Crystal  Space group  Method  Remark  Result  expt.
orthorhombic ZrPd2Au  Pmmn  DFT (r2SCAN)  -  ρ × λ (worst axis) 22.1 ×10⁻¹⁶ Ω m²  -
rhombohedral CaPd2Sn  R-3m  DFT (r2SCAN)  -  cell volume per atom 21.3 Å³ per atom  -
CaCoC  P21/c  DFT (r2SCAN)  -  ħω_p 1.49 eV; RMS Fermi velocity 3.04 ×10⁵ m/s; bulk resistivity × electron mean free path 72.7 ×10⁻¹⁶ Ω m²; ωp,min 0.52 eV; maximum plasma frequency 1.80 eV; resistivity × MFP along the best axis 50.3 ×10⁻¹⁶ Ω m²  -
trigonal Ti3TaGe2C2  P3m1  DFT (r2SCAN)  -  σ_abs/V for a small spherical nanoparticle in water at λ = 400–700 nm 13 μm²/μm³; σ_abs/V for a small spherical nanoparticle in water at λ = 700–1350 nm 6.1 μm²/μm³  -
tetragonal Ca2Pt3ZnAl4  P-4m2  DFT (r2SCAN)  -  Ca 3d PDOS at EF (states/eV/Ca atom) 0.48; Pt 5d PDOS at EF (states/eV/Pt atom) 0.25; Zn 3d PDOS at EF (states/eV/Zn atom) 0.015; Al 3p PDOS at EF (states/eV/Al atom) 0.56  -
monoclinic Ni2PdSi2  C2/m  DFT (r2SCAN)  -  mean Ni Bader volume 11.2 Å³; mean Pd Bader volume 15.7 Å³; mean Si Bader volume 11.4 Å³  -
orthorhombic RbZrVF7  Cmcm  hybrid DFT (HSE06)  -  computed Eg (direct) 3.47 eV  -
monoclinic Ba8In2Bi  C2/m  DFT (r2SCAN)  -  ħω_p 1.23 eV; RMS Fermi velocity 2.50 ×10⁵ m/s; bulk resistivity × electron mean free path 87.5 ×10⁻¹⁶ Ω m²; ωp,min 1.03 eV; maximum plasma frequency 1.49 eV; resistivity × MFP along the best axis 65.2 ×10⁻¹⁶ Ω m²  -
rhombohedral Lu6NpO12  R-3  DFT (r2SCAN)  -  convex hull distance ΔE_hull 0.0 meV per atom; cohesive energy per atom 7.14 eV per atom; crystal density 9.75 g cm⁻³; formation energy with SOC -3.759 eV per atom  -
rhombohedral Nb6Cr7  R-3m  DFT (r2SCAN)  -  magnetic moment 0.02 μB/atom  -
tetragonal AgAu4Zn5  P4/mmm  DFT (r2SCAN)  -  L* value 85; a* (CIELAB colour) 2; CIE b* 2; CIELAB chroma 3  -
triclinic C12H14N2O7S  P-1  hybrid DFT (HSE06)  -  computed Eg (direct) 3.32 eV; computed band gap including spin-orbit coupling 3.31 eV  -
Sc8PtGa2  C2/m  DFT (r2SCAN)  metallic, and in good metals electrons carry most of the heat  B/G ratio 2.15; P-wave velocity VP 4.92 km s⁻¹; transverse wave speed cT 2.64 km s⁻¹; mean sound speed 2.95 km s⁻¹; Debye temperature 315 K; κph,min 0.73 W/m·K  -
triclinic Rb2NbSe3  P-1  r2SCAN + SOC  -  SOC-corrected r2SCAN band gap 1.21 eV  -
rhombohedral CdS  R3m  r2SCAN+rVV10 shifted to the HSE06 gap  -  computed absorption onset energy minus bandgap 0.03 eV; direct absorption edge (α = 10 μm⁻¹) 3.50 eV; α at 589 nm (direct transitions only) 0.00 per μm; limiting efficiency of a 0.5-micrometre-thick solar cell based on the direct absorption spectrum 17.4 %  -
La3Zn8Al3  Immm  DFT (r2SCAN)  -  distance between the nearest zinc and aluminum atoms 2.57 Å; NN Zn–Zn separation 2.59 Å; distance between the nearest lanthanum and zinc atoms 3.17 Å  -
orthorhombic Cs2LiAlSb2  Ibam  r2SCAN+rVV10  -  valence-band separation Ev1 − Ev2 0.03 eV  -
monoclinic Tl2Cu2PuSe4  C2/m  r2SCAN+rVV10  -  unsigned on-site spin magnetic moment (Pu, w/ SOC) 4.11 μB  -
monoclinic Ba2PdAu2  C2/m  DFT (r2SCAN)  -  ħω_p 2.85 eV; RMS Fermi velocity 4.44 ×10⁵ m/s; bulk resistivity × electron mean free path 29.3 ×10⁻¹⁶ Ω m²; ωp,min 2.38 eV; maximum plasma frequency 3.51 eV; resistivity × MFP along the best axis 19.9 ×10⁻¹⁶ Ω m²  -
BaMgAu2  Pnma  DFT (r2SCAN)  -  ħω_p 3.29 eV; RMS Fermi velocity 4.73 ×10⁵ m/s; bulk resistivity × electron mean free path 24.1 ×10⁻¹⁶ Ω m²; ωp,min 3.12 eV; maximum plasma frequency 3.49 eV; resistivity × MFP along the best axis 21.6 ×10⁻¹⁶ Ω m²  -
orthorhombic Y3ScSe4  Cmmm  DFT (r2SCAN)  -  electronic DOS at the Fermi energy 0.52 per eV per atom  -
tetragonal Ta5Sb4  I4/m  DFT (r2SCAN)  -  cell volume per atom 21.1 Å³ per atom  volume 20.62 Å³/atom (293 K, diffraction)
orthorhombic Ti3CBi  Cmcm  DFT (r2SCAN)  -  occupation n_3d per Ti atom 2.9; Ti 3d-band center vs. EF (occupied states) -2.02 eV; occupation n_2p per C atom 3.4; C 2p-band center vs. EF (occupied states) -3.69 eV; occupation n_6s per Bi atom 1.7; Bi 6s-band center vs. EF (occupied states) -12.03 eV  -
HoVO4  I41/amd  DFT (r2SCAN)  -  E_form -3.32 eV per atom  -